compound  space group  experimental value  functional  result
lithium tetrahydroberyllate  Pmn21  -  DFT-HSE06  calculated minimum direct band gap 6.05 eV
KSnSb  R3m  -  DFT-HSE06  calculated minimum direct band gap 0.93 eV
hexagonal InGaO3  P63/mmc  InGaO3 (β-Ga2O3 type, C2/m): band gap = 3.3 eV (approximate)  DFT-HSE06  calculated minimum direct band gap 3.54 eV; ρ_calc 6.73 g/cm³; energy above the convex hull of competing phases 0 meV per atom
Hg2WTe2O8  C2/c  -  DFT-HSE06  calculated minimum direct band gap 4.64 eV; bandgap calculated with spin–orbit coupling (SOC) 4.62 eV; ρ_calc 5.00 g/cm³; energy above the convex hull of competing phases 23 meV per atom
KNbNiAs2  I-4m2  -  DFT-HSE06  calculated minimum direct band gap 0.72 eV
CsPdPtSe3  C2/m  -  DFT-HSE06  calculated minimum direct band gap 1.82 eV
PbCN2  P21/m  -  DFT-HSE06  calculated minimum direct band gap 2.68 eV
elpasolite Cs2NaLuF6  -  -  DFT-HSE06  calculated minimum direct band gap 9.03 eV
CsTlTi2O5  Cm  -  DFT-HSE06  calculated minimum direct band gap 4.23 eV
KSrCeSbO6  F-43m  -  DFT-HSE06  calculated minimum direct band gap 4.07 eV
CsInF4  P4/mbm  -  DFT-HSE06  calculated minimum direct band gap 7.17 eV
cesium hexafluorostannate  P-3m1  -  DFT-HSE06  calculated minimum direct band gap 8.00 eV; ρ_calc 4.56 g/cm³; energy above the convex hull of competing phases -57 meV per atom
SrMgZnP2  P3m1  -  DFT-HSE06  calculated minimum direct band gap 2.10 eV
tysonite lanthanum fluoride  P-3c1  band gap = 11.2 eV (at an unstated temperature)  DFT-HSE06  calculated minimum direct band gap 9.78 eV
KTaSiS5  P1  -  DFT-HSE06  calculated minimum direct band gap 1.96 eV; bandgap calculated with spin–orbit coupling (SOC) 1.94 eV
LaTa2O5N  P4/mmm  -  DFT-HSE06  calculated minimum direct band gap 2.61 eV